Computed values

* tetragonal B₂NP (space group P-4m2, No. 115): LAK average volume per atom 9 Å³/atom
* tetragonal CuAuGaBO₄ (space group I-4, No. 82): DFT-HSE06 average volume per atom 11 Å³/atom
* triclinic Ag₂ZnSiSe₃S (space group P1, No. 1): DFT-PBEsol average volume per atom 22 Å³/atom
* tetragonal ZrRh₂Au (space group P4/mmm, No. 123): DFT-PBEsol average volume per atom 16 Å³/atom
* monoclinic ordered ZnGaSnSb₂.₅P₀.₅ (space group C2, No. 5): PET-OMat-S (machine-learned potential) average volume per atom 30 Å³/atom
* rhombohedral Mg₄Rh₃Ir (space group R-3m, No. 166): DFT (LDA) average volume per atom 14 Å³/atom
* triclinic CuBiW₂O₈ (space group P1, No. 1), under biaxial strain of +0.5% in the (001) plane: DFT-PBEsol average volume per atom 13 Å³/atom [experiment: unstrained CuBiW2O8 (P1): volume = 13.12 Å³/atom (diffraction)]
* trigonal Cu₂Al₃ (space group P-3m1, No. 164): DFT-r2SCAN average volume per atom 15 Å³/atom
* tetragonal ordered Ba₀.₅Ca₁.₅Ag (space group P4mm, No. 99): DFT-HSE06 average volume per atom 35 Å³/atom
* hexagonal CaYPd₄In₂ (space group P-6m2, No. 187): MACE-MPA-0 (machine-learned potential) average volume per atom 21 Å³/atom
* rhombohedral ordered In₀.₆Al₀.₄Sb₀.₂As₀.₈ (space group R3m, No. 160): DFT-r2SCAN average volume per atom 27 Å³/atom
* beta1-Cu3Al (space group Fm-3m): DFT-PBEsol average volume per atom 12 Å³/atom
* tetragonal Rb₂CsIrCl₆ (space group I4/m, No. 87): rMS-RPBEl average volume per atom 36 Å³/atom
* rhombohedral MnAgF₆ (space group R-3, No. 148): MACE-MPA-0 (machine-learned potential) average volume per atom 14 Å³/atom
* monoclinic AlBP₂ (space group Cm, No. 8): DFT-PBEsol average volume per atom 16 Å³/atom
* rhombohedral Ga₂Al₃PBi₄ (space group R3m, No. 160): DFT-HSE06 average volume per atom 29 Å³/atom
* KLiZnO2 (space group P3m1): WC average volume per atom 13 Å³/atom
* rhombohedral Rb₂ScGaBr₆ (space group R-3, No. 148): DFT (LDA) average volume per atom 31 Å³/atom
* trigonal ordered Sn₀.₂₅Si₀.₂₅Ge₀.₅ (space group P3m1, No. 156): DFT-PBEsol average volume per atom 25 Å³/atom
* monoclinic ZrSnS₄ (space group P2/m, No. 10): HSE06+D3(BJ) average volume per atom 22 Å³/atom
* monoclinic Ta₃Al₂Si₄ (space group C2, No. 5): DFT-r2SCAN average volume per atom 15 Å³/atom
* tetragonal Nb₃W₄Mo (space group P4/mmm, No. 123): r2SCAN+SOC average volume per atom 17 Å³/atom
* monoclinic Zr₂CrMn₂Fe (space group C2/m, No. 12): DFT-PBEsol (remark: doubtful) average volume per atom 14 Å³/atom
* SrAg5 (space group F-43m), at 1.5 GPa: DFT (LDA) average volume per atom 19 Å³/atom [experiment: SrAg5 (P6/mmm) at ambient pressure: volume = 21.29 Å³/atom (diffraction)]
* monoclinic PbTaNbO₆ (space group Cm, No. 8): DFT-r2SCAN average volume per atom 15 Å³/atom
* tetragonal ordered Sc₀.₇₅In₀.₂₅N (space group I4/mmm, No. 139), uniaxially strained by +1% along [001]: PET-OMAD-S (machine-learned potential) average volume per atom 12 Å³/atom
* Co2RuSi2 (space group I4/mmm), -1% biaxial strain in the (001) plane: PET-OMat-S (machine-learned potential) average volume per atom 12 Å³/atom
* hexagonal NaCaLuH₆ (space group P-6, No. 174), under biaxial strain of -0.5% in the (0001) plane: PET-OMat-S (machine-learned potential) average volume per atom 11 Å³/atom
* hexagonal AgCuCo₂O₄ (space group P-6m2, No. 187): HSE03 average volume per atom 10 Å³/atom
* tetragonal B₇NP₆ (space group I-4m2, No. 119), uniaxially strained by -2.4% along [001]: DFT-PBEsol average volume per atom 11 Å³/atom
* Heusler ZrRu₂Sn: MS-PBEl average volume per atom 17 Å³/atom
* orthorhombic ordered Ge₀.₆Si₀.₄ (space group Imm2, No. 44): SCAN average volume per atom 22 Å³/atom